Computed values

When wurtzite CuI (P63mc) is calculated with hybrid DFT (HSE06), the computed smallest direct gap is 2.733 eV. Experimentally, CuI (F-43m) has a band gap of 2.95 eV.
We ran DFT-PBEsol on Al2O3(11-20) (R3m, rhombohedral) (film 6.0 angstroms in thickness) and found that its computed smallest direct gap is 4.041 eV. In experiments on bulk Al2O3 (sapphire, R-3c), the band gap is 8.86 eV (perpendicular orientation).
We ran HSE06@PBE on Al2InP3(1 0 0) (Imm2, orthorhombic) (film 4.0 angstroms in thickness) and found that its computed smallest direct gap is 3.067 eV.
When wurtzite MgSe(11-20) (P63mc, hexagonal) (film 8.4 angstroms in thickness) is calculated with PW91, the computed smallest direct gap is 2.908 eV. Experiment gives bulk MgSe (zinc blende, F-43m) a band gap of 4.05 eV (300 K).
When GaInP2(1 0 0) (Pmn21, orthorhombic) (film 6.0 angstroms in thickness) is calculated with HSEsol, the computed smallest direct gap is 2.178 eV. Experiment gives bulk Ga0.5In0.5P (alloy, F-43m) a band gap of 1.9 eV (298 K, direct, random alloy (disordered Ga/In)).
We ran HSE06@PBE on a two-dimensional structure of berndtite (SnS2) (P-3m1, trigonal) (2L) and found that its computed smallest direct gap is 2.529 eV. In experiments on bulk SnS2 (CdI2 type, P-3m1), the smallest direct gap is 2.88 eV (single crystal, forbidden direct transitions, optical absorption).
When a two-dimensional structure of MoWS3Se (Pm, monoclinic) (1L nanosheet) is calculated with hybrid DFT (HSE06), the computed smallest direct gap is 2.240 eV.
We ran PBE0@PBE on the (1 0 0) facet of anhydrite (CaSO4) (Cmcm, orthorhombic) (film 3.5 angstroms in thickness) and found that its computed smallest direct gap is 7.610 eV.
When Pb2O3 (Cmcm, orthorhombic) is calculated with vdW-DF2, the computed smallest direct gap is 1.077 eV.
When a two-dimensional structure of Ge2CO2 (I-4m2, tetragonal) (3L) is calculated with PBE0@PBE, the computed smallest direct gap is 3.671 eV.
When GaInTe5(1 0 0) (I-4, tetragonal) (film 11.9 angstroms in thickness) is calculated with HSE06@PBE, the computed smallest direct gap is 1.672 eV.
We ran DFT (LDA) on Ga5NP3As (Imm2, orthorhombic) and found that its computed smallest direct gap is 0.414 eV.
We ran PBE0@PBE on a two-dimensional structure of As4S3Se3 (Cm, monoclinic) (3L) and found that its computed smallest direct gap is 1.821 eV.
When HgSiN2(11-20) (P3m1, trigonal) (film 9.4 angstroms in thickness) is calculated with DFT (LDA) (remark: doubtful: the cells may differ in a second way, such as a distortion that only some of them made, so their differences needn't come from the stated change), the computed smallest direct gap is 0.910 eV.
When MgCdTe2 (P3m1) is calculated with DFT-PBEsol, the computed smallest direct gap is 1.285 eV.
We ran HSE06@PBE on In4P3As (Cm) and found that its computed smallest direct gap is 1.020 eV.